{"formula": "OsSe2", "sg": "P42/mnm", "xc": "DFT-PBEsol", "volume [Å³ per atom]": 20.1, "lab value": "OsSe2 (Pa-3): volume 17.52 Å³/atom (diffraction)"}
{"formula": "TaNbCN", "sg": "Pmm2", "xc": "DFT-PBEsol", "volume [Å³ per atom]": 10.9}
{"formula": "Sr2PI", "sg": "R-3m", "xc": "DFT-PBEsol", "volume [Å³ per atom]": 33.4}
{"formula": "ScAlN2", "sg": "P4/mmm", "case": "uniaxially strained by +1.2% along [110]", "xc": "PET-MAD-S 1.6 (machine-learned potential)", "volume [Å³ per atom]": 10.0}
{"formula": "CsCl-type TiRu", "xc": "DFT-PBE", "volume [Å³ per atom]": 14.6, "lab value": "volume 14.42 Å³/atom (diffraction)"}
{"formula": "NiRu", "sg": "R-3m", "xc": "DFT-PBEsol", "volume [Å³ per atom]": 12.0}
{"formula": "AgAl3", "sg": "I4/mmm", "xc": "DFT-PBE", "volume [Å³ per atom]": 17.0}
{"formula": "Pb2MgS2Se", "sg": "P-3m1", "xc": "PET-OMAD-S (machine-learned potential)", "volume [Å³ per atom]": 23.7}
{"formula": "1T-LiTiS2", "xc": "RPBE", "volume [Å³ per atom]": 16.5, "lab value": "volume 16.03 Å³/atom (diffraction)"}
{"formula": "CaSi2", "sg": "I41/amd", "xc": "PET-OMAD-S (machine-learned potential)", "volume [Å³ per atom]": 20.0, "lab value": "CaSi2 (P-3m1): volume 22.25 Å³/atom (diffraction)"}
{"formula": "wurtzite CdO", "xc": "DFT-PBEsol", "volume [Å³ per atom]": 16.3, "lab value": "CdO (Fm-3m): volume 12.95 Å³/atom (diffraction)"}
{"formula": "BeCdSSe", "sg": "P3m1", "case": "-1.5% (0001) biaxial strain", "xc": "optB86b-vdW", "volume [Å³ per atom]": 20.5}
{"formula": "tetragonal PbTiO3", "sg": "P4mm", "case": "+1% biaxial strain in the (001) plane", "xc": "DFT (r2SCAN)", "volume [Å³ per atom]": 12.7, "lab value": "unstrained PbTiO3 (P4mm): volume 12.63 Å³/atom (diffraction)"}
{"formula": "wurtzite AlN", "xc": "MEAM (force field)", "volume [Å³ per atom]": 10.4, "lab value": "volume 10.43 Å³/atom (diffraction)"}
{"formula": "Ga2PN", "sg": "P-4m2", "xc": "DFT-PBEsol", "volume [Å³ per atom]": 15.4}
{"formula": "Ti2Ga", "sg": "P63/mmc", "xc": "DFT-PBEsol", "volume [Å³ per atom]": 15.6, "lab value": "volume 16.15 Å³/atom (diffraction)"}
{"formula": "zinc-blende BAs", "case": "+3% (001) biaxial strain", "xc": "DFT-PBEsol", "volume [Å³ per atom]": 14.2, "lab value": "unstrained BAs (F-43m): volume 13.63 Å³/atom (diffraction)"}
{"formula": "L12 Pd3Pb", "xc": "rev-vdW-DF2", "volume [Å³ per atom]": 17.4, "lab value": "volume 16.16 Å³/atom (diffraction)"}
{"formula": "NaNCO", "sg": "R3m", "case": "+2.4% (0001) biaxial strain", "xc": "DFT (r2SCAN)", "volume [Å³ per atom]": 14.3, "lab value": "unstrained NaNCO (R3m): volume 13.93 Å³/atom (diffraction)"}
{"formula": "cubic CdF2", "case": "under an applied pressure of 5 GPa", "xc": "DFT (LDA)", "volume [Å³ per atom]": 11.9, "lab value": "CdF2 (Fm-3m) at ambient pressure: volume 13.03 Å³/atom (diffraction)"}
{"formula": "Cu3La2AlO6", "sg": "C2/m", "xc": "SevenNet-l3i5 (machine-learned potential)", "volume [Å³ per atom]": 15.2}
{"formula": "layered LiCoO2", "sg": "R-3m", "xc": "PET-OMAD-S+D3(BJ) (machine-learned potential)", "volume [Å³ per atom]": 7.7, "lab value": "volume 8.04 Å³/atom (298 K, diffraction)"}
{"formula": "GaB2N2P", "sg": "I-4m2", "xc": "DFT-PBEsol", "volume [Å³ per atom]": 9.5}
{"formula": "tetragonal PtS", "case": "uniaxially strained by +1.5% along [001]", "xc": "DFT (r2SCAN)", "volume [Å³ per atom]": 18.7, "lab value": "unstrained PtS (P42/mmc): volume 18.36 Å³/atom (diffraction)"}
{"formula": "ZrPt2Si2", "sg": "I4/mmm", "xc": "DFT-PBEsol", "volume [Å³ per atom]": 15.8}
{"formula": "stolzite (PbWO4)", "xc": "vdW-DF2", "volume [Å³ per atom]": 16.6, "lab value": "volume 15.28 Å³/atom (diffraction)"}
{"formula": "MoV2", "sg": "Fd-3m", "xc": "DFT-PBEsol", "volume [Å³ per atom]": 13.9}
{"formula": "TaRuCN", "sg": "P3m1", "xc": "DFT (LDA)", "volume [Å³ per atom]": 12.3}
{"formula": "TiNbCAs", "sg": "P4/mmm", "xc": "MACE-MPA-0 (machine-learned potential)", "volume [Å³ per atom]": 14.1}
{"formula": "B1 ZrN", "xc": "DFT (LDA)", "volume [Å³ per atom]": 11.5, "lab value": "volume 11.99 Å³/atom (diffraction)"}
{"formula": "cubic InP", "sg": "F-43m", "case": "uniaxially strained by -0.75% along [001]", "xc": "PET-OMat-S (machine-learned potential)", "volume [Å³ per atom]": 26.4, "lab value": "unstrained InP (F-43m): volume 25.41 Å³/atom (diffraction)"}
{"formula": "2H-SnS2", "sg": "P-3m1", "case": "-1.6% (0001) biaxial strain", "xc": "PBE+D3(BJ)", "volume [Å³ per atom]": 22.1}